First-principles data

ordered GaAs0.6Sb0.4 [Imm2] by PBE+D4 -> computed Eg 0.00 eV; vs experiment: GaAs0.6Sb0.4 (alloy, F-43m): band gap = 0.95 eV (298 K, E0 transition; flash-evaporated films and bulk samples, optical measurement)
Cs2ScTlCl6 [Fm-3m], +0.8% (001) biaxial strain by HSE -> computed Eg 4.61 eV
PbTaGe2 [Pmm2] by RPBE -> E_form 0.64 eV per atom
TiRh [P-6m2], on the lattice of TiCo by WC -> DOS within ~0.2 eV of EF 1.071 states/eV per atom, mean Fermi speed 3.097 10⁵ m/s
Al7CCl12 [R-3] by PET-MAD-S 1.6 (machine-learned potential) (remark: without LO-TO splitting) -> highest-frequency Γ mode without LO–TO splitting 536 cm^-1
Sc2YN3 [P-3m1] by SevenNet-l3i5 (machine-learned potential) -> E_form -1.83 eV per atom
ordered CdGe0.5Si0.5N2 [P21] by GGA-PBE -> directionally averaged hole effective mass (harmonic mean) 1.129 m0
In2NP [R3m], +1% biaxial strain in the (0001) plane by GGA-PBE -> strain energy per atom 1.791 meV atom⁻¹, mean in-plane stress (negative in compression) 1.446 GPa
LaLuSc2O6 [I-42m] by HSE -> computed direct band gap 4.882 eV
LaGa3Te4 [I422] by r²SCAN -> E_form -0.63 eV per atom
huntite-type LaFe3B4O12, (0001) plane strained biaxially by +1.5%, remaining dimensions unchanged by r²SCAN (remark: not the ground state; doubtful) -> CBM effective mass 7.38 m0
ScSiGeNbO8 [I-4m2] by SevenNet-l3i5 (machine-learned potential) -> B0 209 GPa
MgAlCH [P4/mmm] by r²SCAN -> lowest zone-center optical phonon frequency (negative if imaginary) 199.3 cm^-1
TiMnO4 [Pmn21] by r²SCAN (remark: not the ground state) -> maximum spin magnetic moment on a single atom 2.531 μB
Ta4CBr [P4mm] by vdW-DF-cx -> DOS within ~0.2 eV of EF 0.748 states/eV per atom
Ag2SnSi [Pmn21] by PET-MAD-S 1.6 (machine-learned potential) -> mean atomic volume 19.9 Å³/atom
Zn4Ta2O9 [P-3c1], +2% (10-10) biaxial strain by DFT-LDA -> lattice parameter c 14.29 Å, density ρ 7.853 g/cc, minimum distance from Ta to its nearest neighbors 1.882 Å, largest Ta–ligand distance in the first coordination shell 2.147 Å, out-of-plane strain normal to (10-10) -1.937 %
CsMn2P2 [I4/mmm] by GGA-PBEsol -> lattice parameter a 3.750 Å, lattice parameter c 14.45 Å, density ρ 4.981 g/cc, mean nearest-neighbor separation 2.509 Å; vs experiment: a = 4.098, c = 14.215 Å (diffraction)
SiGe7 [Amm2], +1.2% shear strain between [100] and [010] by GFN1-xTB (tight binding) (remark: doubtful: so small a gap may close between the k-points) -> computed Eg 0.07 eV
Pb2CoWS6 [Fm-3m], under an applied pressure of 8 GPa by revTPSS -> magnetic moment 0.11 μB per atom
B2NP [P-6m2] by DFT-LDA (remark: without LO-TO splitting) -> highest-frequency Γ mode without LO–TO splitting 1373 cm^-1
SiAl7 [P4/mmm] by r²SCAN -> DOS within ~0.2 eV of EF 0.378 states/eV per atom
cubic lead hafnium oxide, relaxed at 4 GPa from Pm-3m by GGA-PBEsol -> mean atomic volume 13.6 Å³/atom; vs experiment: PbHfO3 (Pbam) at ambient pressure: volume = 14.12 Å³/atom (diffraction)
NbW3S8 [P-6m2] by DFT-LDA (remark: doubtful: it includes the strain energy of another functional's geometry) -> E_form -1.06 eV per atom
Sr2CuSbO6 [Fm-3m] by GGA-PBE -> magnetic moment 0.00 μB per atom
Ag2CoSn [Fm-3m] by GGA-PBE -> density ρ 9.203 g/cc, mean nearest-neighbor separation 2.846 Å, lattice parameter a 6.572 Å, average distance from the Co site to its 8 nearest neighbors 2.846 Å
Ni3Ag2Cu3In4 [P3m1] by GGA-PBEsol -> DOS within ~0.4 eV of EF 0.447 states/eV per atom
Sb2WO6 [Aea2] by GGA-PBEsol (remark: doubtful) -> CBM effective mass 1.35 m0
La2RuAlO6 [I4/m], +2.4% uniaxial strain parallel to [001] by GGA-PBE -> DOS within ~0.2 eV of EF 0.459 states/eV per atom, spin polarisation of the electronic states near the Fermi level -93.33 %, maximum spin magnetic moment on a single atom 0.560 μB, strain energy per atom 4.454 meV atom⁻¹, uniaxial normal stress (compression negative) 4.917 GPa
InPO4 (indium orthophosphate) [Pnma], +1.2% uniaxial strain parallel to [010] by DFT-LDA -> strain energy per atom 0.734 meV atom⁻¹, uniaxial normal stress (compression negative) 1.683 GPa
double perovskite barium magnesium tungstate, -0.8% (001) biaxial strain by CHGNet 0.3.0 (machine-learned potential) -> mean atomic volume 13.8 Å³/atom; vs experiment: unstrained Ba2MgWO6 (Fm-3m): volume = 13.35 Å³/atom (diffraction)
Sb3InS3Se3 [R3m] by PET-OMAD-S+D3(BJ) (machine-learned potential) -> mean atomic volume 23.1 Å³/atom